| crystal | space group | case | method | remark | volume [Å³ per atom] | expt. |
|---|---|---|---|---|---|---|
| BeCd4S2Se3 | #44 | - | PET-OMat-S (machine-learned potential) | - | 26 | - |
| Y2AuGe | #38 | - | PBEsol | - | 23 | - |
| BeZnSnPbBi4 | I-4 | - | r2SCAN | - | 33 | - |
| rutile VO2 | #136 | - | PBEsol | - | 10 | volume = 9.77 Å³/atom (diffraction) |
| MgCd3 | #139 | - | LDA | - | 20 | MgCd3 (P63/mmc): volume = 21.22 Å³/atom (diffraction) |
| NiRhPt4Al6 | #139 | - | BEEF-vdW | - | 14 | - |
| V4Rh4ZnIn3 | #107 | - | PET-MAD-S 1.6 (machine-learned potential) | - | 16 | - |
| Nb2MoCu | #123 | - | r²SCAN-L | - | 16 | - |
| AuRhCu2 | #123 | - | HISS | doubtful: it relaxed to a cell whose proportions differ from the given one's by over 8% | 14 | - |
| Hf2CuIr | #225 | - | r²SCAN-L | - | 17 | - |
| CaZrIr2 | P4/mmm | - | SOGGA | - | 18 | - |
| Cd4SSe3 | #160 | ε_biax = +2% in the (0001) plane | r2SCAN | - | 29 | - |
| La2AsSb | P4/mmm | - | r2SCAN | - | 33 | - |
| La5In | #123 | - | r2SCAN | - | 35 | - |
| LiRuAs2O6 | #146 | - | HSE06 | not the ground state; doubtful | 14 | - |
| NaAgGa2S2Te2 | #5 | - | r2SCAN | - | 26 | - |
| ZnThBr6 | C2/m | - | PET-MAD-S 1.6+D3(BJ) (machine-learned potential) | - | 32 | - |
| BaLa2Pt3Sn3 | #155 | - | rev-vdW-DF2 | - | 26 | - |
| RuRh4Ti5 | #123 | - | r²SCAN+rVV10 | - | 15 | - |
| La2Zr3Zn2 | #160 | - | PBEsol | - | 24 | - |
| V3Cu2 | #139 | external pressure of 6 GPa | r2SCAN | - | 12 | - |
| In4AuSb2As3 | Imm2 | - | BEEF-vdW | - | 32 | - |
| MgHgZnCdTe4 | #8 | ε_biax = -1% in the (010) plane | r2SCAN | - | 33 | - |
| TaMo3N4 | #164 | - | r2SCAN | - | 10 | - |
| Ca2AlN4 | I4/mmm | - | rMS-RPBEl | - | 13 | - |
| Ca2Mg4Te3S3 | C2/m | - | GAM | - | 26 | - |
| CdMg5S4Te2 | #156 | - | r²SCANh | - | 26 | - |
| SiHF3 | #36 | external pressure of 3 GPa | SevenNet-0+D3(BJ) (machine-learned potential) | - | 11 | - |
| CuCrO2 | #63 | - | PET-OMat-S (machine-learned potential) | doubtful | 11 | CuCrO2 (R-3m): volume = 10.91 Å³/atom (diffraction) |
| Sc6CoNi3Zn2 | I4mm | +0.8% biaxial strain in the (001) plane | r²SCAN+rVV10 | - | 16 | - |
| NbMoCN | #160 | external pressure of 10 GPa | rMS-RPBEl | - | 10 | - |
| InAl2PAs2 | I-4m2 | at 3 GPa | GFN1-xTB (tight binding) | - | 22 | - |